First-principles data

Crystal & Symmetry & expt. & Functional & Mean atomic volume [Å^3/atom] \\
\hline
C & Fd-3m & volume = 5.67 Å³/atom (323 K, diffraction) & PBE+D3 & 6 \\
CsCl-type TlI & Pm-3m & volume = 36.99 Å³/atom (diffraction) & HSE06+D3 & 35 \\
cubic yttrium(III) oxide & - & volume = 14.81 Å³/atom (diffraction) & MS2 & 15 \\
monoclinic trisodium hexafluoroaluminate & - & volume = 11.72 Å³/atom (diffraction) & DFT (PBE) & 12 \\
alpha-hafnium metal & - & volume = 22.38 Å³/atom (diffraction) & HSE06 hybrid DFT & 23 \\
Pt & Fm-3m & volume = 15.08 Å³/atom (diffraction) & BLYP & 17 \\
chalcopyrite silver gallium diselenide & - & volume = 24.42 Å³/atom (diffraction) & r²SCAN+D4 & 25 \\
disodium tungstate & #227 & volume = 13.59 Å³/atom (298 K, diffraction) & HSE06 hybrid DFT & 14 \\
Magnéli phase V5O9 & - & volume = 10.09 Å³/atom (diffraction) & PBE0 & 10 \\
gold trichloride & #14 & volume = 26.81 Å³/atom (diffraction) & rev-vdW-DF2 & 26 \\
zinc-blende gallium(III) nitride & #216 & GaN (P63mc): volume = 11.52 Å³/atom (diffraction) & r²SCAN-L & 12 \\
K3B6O10Br & #160 & volume = 13.08 Å³/atom (293 K, diffraction) & r2SCAN meta-GGA & 13 \\
caesium sulphate & #62 & volume = 20.13 Å³/atom (diffraction) & revPBE & 24 \\
orthorhombic calcium metagermanate perovskite & - & volume = 10.32 Å³/atom (diffraction) & r²SCANh & 10 \\
lanthanum copper oxysulfide & #129 & volume = 17.00 Å³/atom (diffraction) & r2SCAN meta-GGA & 17 \\
Heusler Rh2MnGe & Fm-3m & - & PET-OMATPES (a learned potential that was trained on r²SCAN), at its own relaxed structure and not DFT's & 14 \\